Computed values

At the DFT (PBEsol) level, an atomically thin sheet of B6PN5 (remark: doubtful: the cell and its end members may not have kept one structure) shows an energy of mixing from BN and BP as such sheets of 246.2 meV/atom.

At the DFT (PBE) level, CrB4 [#71] shows a density of states within about 0.2 eV of the Fermi level of 0.100 states/eV per atom.

At the DFT (PBEsol) level, Cd on the Al site (CdAl) in zinc-blende AlP [#216] (site fraction 1/16) shows a lattice constant a of 5.491 Å, a mean distance from the doped site to its 4 nearest neighbours of 2.509 Å and a change in volume per atom of 1.109 %.

According to DFT (PBE), Ga on the Si site (GaSi) (next to 4 Ge, 5 Ni and 1 Pt) in Pt2Ni2GeSi3 [#99] (biaxial ε∥ = -2% on (001), doping level 1/12) has a density of states within about 0.4 eV of the Fermi level of 0.254 states/eV per atom.

According to r2SCAN+D4, neutral antisite Zn on the Mg sublattice (ZnMg) in MgZn2O3 [#36] (simulation box of 24 atoms) has a calculated widest gap near the Fermi level of 1.782 eV and a calculated gap between filled and empty levels of 1.782 eV. Measurements on MgZn2O3 (alloy, P63mc) find a band gap of 3.99 eV (film, optical transmission).

At the DFT (PBE) level, Ir on the Co site (IrCo) (8-fold site) in Fe3Co5Pt2 [#123] (site fraction 1/20) shows a density of states within about 0.4 eV of the Fermi level of 0.860 states/eV per atom, a spin polarisation near the Fermi level of -53.66 %, a net spin moment of the cell of 71.34 μB and a largest spin moment on one atom of 2.814 μB.

According to r2SCAN+D3(BJ), Sb2SeTe2 [#160] has an energy of formation of -0.17 eV/atom.

According to DFT (PBEsol), Zr substituting for Ti (site 6 of 7) in Ti7C3N4 [R3m] (14.3% Zr) has a density of states within about 0.4 eV of the Fermi level of 0.306 states/eV per atom.